Computed values

| formula | symmetry | system | functional | remark | result | measured |
|---|---|---|---|---|---|---|
| CsSr2O6I | R-3 | - | PBEsol+D3(BJ) | without LO-TO splitting | highest optical phonon frequency at Γ 707 1/cm | - |
| MgLuNO | No. 123 | - | r2SCAN+rVV10 | - | average volume per atom 11.8 A^3/atom | - |
| Ba4Si2Se3S5 | P1 | - | SevenNet-l3i5 (machine-learned potential) | - | E_f -1.57 eV atom⁻¹ | - |
| Pb3CaF8 | No. 221 | - | PET-MAD-S 1.6 (machine-learned potential) | - | isotropic aggregate VS 2.035 km s⁻¹; Debye temperature from elastic constants 267.5 K | - |
| Al2GaP2Sb | No. 119 | -2.4% uniaxial strain parallel to [001] | vdW-DF-cx | - | computed electronic band gap 0.96 eV | - |
| BiSb3SeTe5 | No. 8 | - | LDA | - | average volume per atom 30.9 A^3/atom | - |
| Al2Ga2InAs5 | No. 119 | +3% [110] uniaxial strain, lateral dimensions fixed | PBEsol | - | computed smallest valence-to-conduction band gap at the same k-point 0.368 eV | - |
| ZnNi2Au | No. 119 | - | PBEsol | - | Debye temperature from elastic constants 305.9 K | - |
| Pb2AgBr5 | No. 15 | - | PET-OMat-S (machine-learned potential) | - | average volume per atom 30.8 A^3/atom | volume = 29.22 Å³/atom (diffraction) |
| GaIn3NAs3 | No. 156 | - | PBEsol | - | computed electronic band gap 0.00 eV | - |
| PbSi4C3Ge2 | No. 8 | - | LDA | doubtful: it includes the strain energy of another functional's geometry | E_f 0.36 eV atom⁻¹ | - |
| CdBeZn2S4 | P3m1 | - | r2SCAN+D3(BJ) | - | computed electronic band gap 2.34 eV | - |
| InFe | No. 221 | - | HSE06 | - | magnetic moment per atom 1.42 μ_B/atom | - |
| Mg4KSb3 | No. 123 | at 2 GPa | rSCAN | - | average volume per atom 28.5 A^3/atom | - |
| Al2BaC2 | No. 164 | - | LDA | - | E_f -0.01 eV atom⁻¹ | - |
| L12 SnPt3 | - | under biaxial strain of -0.5% in the (111) plane | r2SCAN | - | lowest ω_opt(Γ) (< 0 if imaginary) 85.59 1/cm | - |